First-principles data

Task: estimate the DFT (PBEsol) result for Al3PAs2 in P3m1.
Answer: cell volume per atom 22 Å³/atom

Task: estimate the MACE-MPA-0 (machine-learned potential) result for NiRhAl2 in P4/mmm.
Answer: cell volume per atom 13 Å³/atom

Task: estimate the DFT (PBEsol) result for RuCoGa2 in P4/mmm.
Answer: cell volume per atom 12 Å³/atom

Task: estimate the rigid-ion Morse (force field) result for rutile GeO₂ in P4₂/mnm (-1.5% (001) biaxial strain).
Answer: cell volume per atom 9 Å³/atom
Experiment gives unstrained GeO2 (P42/mnm) a volume of 9.22 Å³/atom (diffraction).

Task: estimate the optB88-vdW result for MgGeN₂ in R3m.
Answer: cell volume per atom 13 Å³/atom

Q: What does DFT (LDA) give for ordered Sc₀.₅Al₀.₅N in P4/mmm?
A: The cell volume per atom is 10 Å³/atom.

Task: estimate the DFT (r2SCAN) result for inverse perovskite Sc₃InN.
Answer: cell volume per atom 18 Å³/atom
In experiments on Sc3InN (Pm-3m), the volume is 17.60 Å³/atom (diffraction).

Task: estimate the PET-OMAD-S (machine-learned potential) result for antifluorite Rb₂Se in Fm-3m.
Answer: cell volume per atom 42 Å³/atom
In the lab, Rb2Se (Fm-3m) shows a volume of 42.97 Å³/atom (diffraction).

Q: What does DFT (PBEsol) give for rutile ZnF₂ in P4₂/mnm (under an applied pressure of 4 GPa)?
A: The cell volume per atom is 11 Å³/atom.
In experiments on ZnF2 (P42/mnm) at ambient pressure, the volume is 11.55 Å³/atom (diffraction).

Task: estimate the PET-MAD-S 1.6 (machine-learned potential) result for HfSiC₂ in P-4m2.
Answer: cell volume per atom 13 Å³/atom

Task: estimate the DFT (PBEsol) result for ordered CdS₀.₇₅Se₀.₂₅ in P-43m.
Answer: cell volume per atom 26 Å³/atom

Q: What does DFT (LDA) give for alpha-alane (AlH₃)?
A: The cell volume per atom is 8 Å³/atom.
When AlH3 (Pnnm) is measured, the volume is 9.52 Å³/atom (293 K, diffraction).